First-principles data

GGA-PBEsol predicts that ordered MoAs₀.₄P₀.₆ (P-6m2, #187) (remark: without LO-TO splitting) has an ω_max(Γ) of 432 1/cm.
PET-MAD-S 1.6 (machine-learned potential) predicts that ordered FrCs₀.₅K₁.₅Br₃ (C2/m, #12) has a mean atomic volume of 43.4 A^3/atom.
r²SCAN gives CdZn₄O₂Te₃ (R3m, #160) (remark: without LO-TO splitting) an ω_max(Γ) of 525 1/cm.
In experiments on unstrained In2O3 (Ia-3), the volume is 12.94 Å³/atom (diffraction). r²SCAN gives bixbyite diindium trioxide (Ia-3, #206) ((001) plane strained biaxially by -1.2%) a mean atomic volume of 12.9 A^3/atom.
PET-MAD-S 1.6 (machine-learned potential) gives Ga3Al3B2As8 (R3m) a shear modulus (VRH average) of 49.47 GPa, an aggregate Young's modulus Y (VRH) of 122.2 GPa, a C11 of 143.3 GPa, a C12 of 43.67 GPa, a C13 of 35.06 GPa and a C33 of 177.9 GPa.
r²SCAN predicts that ordered LuCl₁.₅I₁.₅ (P-6, #174) has a C33 of 93.10 GPa, a C44 of 8.57 GPa and a polycrystalline Poisson's ratio ν (Hill average) of 0.224.
r2SCAN+rVV10 gives Ti₃Ir₂NiAl₃ (P-62m, #189) a DOS near E_F (about ±0.2 eV) of 0.231 states/eV per atom.
HSE03 predicts that Rh₂Cu₃ (R-3m, #166) (remark: without LO-TO splitting) has an ω_max(Γ) of 236 1/cm.